Simulation summary

Q: What does LDA give for the point defect $\mathrm{C_{N}}$ (site 1 of 4) in YSc$_2$InN$_4$ in Pmm2, No. 25 (ε$_{biaxial}$ = +2%, strain plane (001) in the ordered-cell basis, C doping level 25%)?
A: The calculated energy gap between occupied and unoccupied states is 0.000 eV.

Q: What does PBE give for the Cu$_2$Al$_3$ (10$\bar{1}$0) surface in P$\bar{3}$m1, No. 164 (10.8-Å-thick slab)?
A: The mean distance to the closest neighbouring atom is 2.478 Å, the slab thickness d between the centres of the outermost atoms is 9.649 Å and the minimum nearest-neighbour distance is 2.454 Å.

Q: What does MACE-MPA-0 (machine-learned potential) give for a neutral Ga vacancy in Nb3Ga2 in P4/mbm (30-atom cell, Ga-rich)?
A: The defect formation enthalpy ΔH$_f$ is 2.78 eV.

Q: What does PBEsol give for the laurionite-type HPbOBr (100) surface (3.6-Å-thick slab)?
A: The surface energy per unit area is 0.30 J m-2.

Task: estimate the PBE result for Sb$_3$As in R$\bar{3}$m, No. 166.
Answer: mixing energy relative to Sb and As in the R$\bar{3}$m structure 14.71 meV/atom

Task: estimate the RPBE result for the point defect $\mathrm{Sn_{Sb}}$ in In$_2$PSb in R$\bar{3}$m, No. 166 (dopant: Sn, 25%).
Answer: mean density of states in a window of roughly ±0.4 eV centred on E$_F$ 0.425 states/eV per atom

Task: estimate the PBEsol result for In$_2$AlNSb$_2$ in P3m1, No. 156.
Answer: lattice constant a 4.133 Å, cell length c 10.38 Å, crystal density 5.559 g cm⁻³, mean distance to the closest neighbouring atom 2.376 Å and minimum nearest-neighbour distance 1.863 Å

Q: What does r2SCAN give for the Ge$_3$Si (100) surface in C2/m, No. 12 (film thickness: 6.5 Å, termination: H)?
A: The E$_{vac}$ − E$_{VBM}$ is 4.80 eV.

Task: estimate the PBE result for the point defect $\mathrm{Zn_{Be}}$ (site 5 of 10) in Be$_{24}$HfMn in C2/m, No. 12 (1 of 24 replaced).
Answer: mean density of states in a window of roughly ±0.4 eV centred on E$_F$ 0.207 states/eV per atom, spin polarization near E$_F$ -3.59 %, total spin magnetic moment of the cell 2.276 Bohr magnetons and maximum local spin moment 2.429 Bohr magnetons

Q: What does r2SCAN+rVV10 give for the Nb$_2$CN (100) surface in C2/m, No. 12 (6.7-Å-thick slab)?
A: The work function Φ is 3.40 eV.

Task: estimate the BLYP result for Na$_8$Tl$_2$ClF$_7$Br$_2$ in Pm, No. 6.
Answer: reciprocal of the direction-averaged inverse hole effective mass 0.787 mₑ

Q: What does SevenNet-l3i5 (machine-learned potential) give for the point defect $\mathrm{P_{S}}$ (site 2 of 5) in MgCd$_2$Zn$_2$S$_5$ in R3m, No. 160 (1 of 20 replaced)?
A: The substitution energy is 2.40 eV.

Q: What does PBE give for the (010) surface of PdSe2 in Pa-3 (12.5 Å film)?
A: The work function Φ is 4.93 eV.
As measured, PdSe2 (puckered pentagonal layered, Pbca) has a work function of 4.88 eV (film, 20 layers, Kelvin probe force microscopy).

Q: What does LDA give for the point defect $\mathrm{Ge_{Si}}$ (next to 2 Co, 2 Ni and 6 Si) in CoNi$_3$Si$_8$ in Cmmm, No. 65 (1 of 16 replaced)?
A: The mean density of states in a window of roughly ±0.4 eV centred on E$_F$ is 0.209 states/eV per atom.

Task: estimate the AM05 result for the (11-20) surface of CuPt-ordered InAlP2 in R3m (6.0 Å film).
Answer: EA 4.71 eV

Q: What does PBEsol give for the TiHfCN (110) surface in P4/mmm, No. 123 (4.5-Å-thick slab)?
A: The mean distance to the closest neighbouring atom is 2.120 Å, the slab thickness d between the centres of the outermost atoms is 2.230 Å and the minimum nearest-neighbour distance is 2.052 Å.

Q: What does PBE give for Te substituting for Se (next to 3 Cd and 1 Zn) in CdZnSe2 in P3m1 (1 in 18)?
A: The calculated max. energy gap near E$_F$ is 0.548 eV and the calculated energy gap between occupied and unoccupied states is 0.548 eV.
Experiment gives undoped CdZnSe2 (alloy, F-43m) a band gap of 2.1 eV (experimental value quoted from Adachi's 2009 compilation).

Q: What does PBEsol give for Sn$_2$Pb$_2$P$_2$BrCl in P2/m, No. 10?
A: The average distance from Br to its 6 nearest neighbors is 3.191 Å and the average distance from Cl to its 6 nearest neighbors is 3.156 Å.

Task: estimate the PBEsol result for MgCd2ZnS4 in P3m1.
Answer: lattice constant a 4.006 Å, cell length c 13.13 Å, crystal density 4.028 g cm⁻³, mean distance to the closest neighbouring atom 2.428 Å and minimum nearest-neighbour distance 2.323 Å

Task: estimate the PBE result for the AgCrSe$_2$ (11$\bar{2}$0) surface in R3m, No. 160 (3.8-Å-thick slab).
Answer: work function Φ 4.85 eV

Q: What does LDA give for the BaSrBi (100) surface in I4/mmm, No. 139 (7.6-Å-thick slab)?
A: The work function Φ is 1.55 eV.

Q: What does PBE give for TaVTe$_4$Se$_4$ in P2, No. 3?
A: The E$_{form}$ is -0.34 eV/atom.

Task: estimate the HSE06@PBE result for InGa$_2$AlO$_6$ in R3, No. 146.
Answer: calculated max. energy gap near E$_F$ 4.310 eV and calculated energy gap between occupied and unoccupied states 4.310 eV

Q: What does PBE give for Ru2Al3 in I4/mmm (remark: doubtful: it includes the strain energy of another functional's geometry)?
A: The E$_{form}$ is -0.67 eV/atom.